First-principles data

| formula | space group | case | method | result | measured |
|---|---|---|---|---|---|
| Ba2GaVO6 | Fm-3m | on the lattice of Ba2GaTaO6 | mBJ | calculated minimum direct energy gap 2.062 eV | - |
| In3Ga2Al2As7 | R3m | - | M05 | calculated minimum direct energy gap 1.733 eV | - |
| BeO | P42/mnm | +1.2% biaxial strain in the (001) plane | HSE06 | calculated minimum direct energy gap 8.958 eV | unstrained BeO (P63mc): band gap = 10.5 eV (300 K, average over anisotropy) |
| Cd4SSe2Te | I-42m | on the lattice of Hg4SSe2Te | HSE06 | calculated minimum direct energy gap 1.467 eV | - |
| SbTe2 | C2/m | - | HSE06+D3(BJ) | calculated minimum direct energy gap 0.442 eV | - |
| Cs2GeF2Cl4 | I4/mmm | +1% biaxial strain in the (001) plane | DD-PBE0 | calculated minimum direct energy gap 6.847 eV | - |
| Rh2O3(II)-type Ga2O3 | - | -2% uniaxial strain along [001] | r2SCAN+rVV10 | calculated minimum direct energy gap 3.441 eV | unstrained Ga2O3 (β, C2/m): smallest direct gap = 4.9 eV (ARPES) |
| Cd5SSeTe3 | R3m | +1.6% uniaxial strain along [0001] | r2SCAN+rVV10 | calculated minimum direct energy gap 0.460 eV | - |
| ZrTiHf2O8 | Immm | - | evGW0@r2SCAN | calculated minimum direct energy gap 4.978 eV | - |
| Sr2Se3 | I41md | at 1 GPa | HSE06 | calculated minimum direct energy gap 1.265 eV | - |
| Al3P2Sb | Imm2 | - | HSE06 | calculated minimum direct energy gap 1.310 eV | - |
| LuMoN3 | Ama2 | - | r2SCAN+rVV10 | calculated minimum direct energy gap 1.729 eV | - |
| Ca4SeTe3 | Cmmm | - | GGA-PBEsol | calculated minimum direct energy gap 1.345 eV | - |
| K2CdSnS4 | I-4 | at 0.5 GPa | HSE06 | calculated minimum direct energy gap 2.803 eV | - |
| Fr2NaH3 | I4/mmm | - | HSE06 | calculated minimum direct energy gap 3.481 eV | - |
| YTlSSe | P-6m2 | -3.6% uniaxial strain along [0001] | WC | calculated minimum direct energy gap 1.924 eV | - |
| PbMgSSe | C2/m | - | B3PW91 | calculated minimum direct energy gap 3.047 eV | - |
| rock-salt YN | - | - | QSGW | calculated minimum direct energy gap 1.859 eV | smallest direct gap = 1.45 eV (powder, optical absorption edge) |
| YScO3 | Imma | - | mTASK | calculated minimum direct energy gap 5.441 eV | - |
| scheelite-type HfSiO4 | - | -1.2% biaxial strain in the (110) plane | HSE06 | calculated minimum direct energy gap 6.872 eV | - |
| GaBrI2 | C2/m | - | HISS+SOC | calculated minimum direct energy gap 3.834 eV | - |
| Pb2SSe | C2/m | -2% biaxial strain in the (001) plane | HSE12s | calculated minimum direct energy gap 0.577 eV; E_strain 7.765 meV atom⁻¹; average of the two in-plane principal stresses (tension taken as positive) -2.282 GPa | unstrained PbS0.5Se0.5 (alloy, Fm-3m): band gap = 0.33 eV (300 K) |
| Na2Sn2O5 | C2/m | - | r2SCAN+D3(BJ)-ATM | calculated minimum direct energy gap 1.810 eV | - |
| cubic ZnSe | - | at 0.5 GPa | HSE06 | calculated minimum direct energy gap 2.407 eV | ZnSe (zincblende, F-43m) at ambient pressure: band gap = 2.82 eV (0 K) |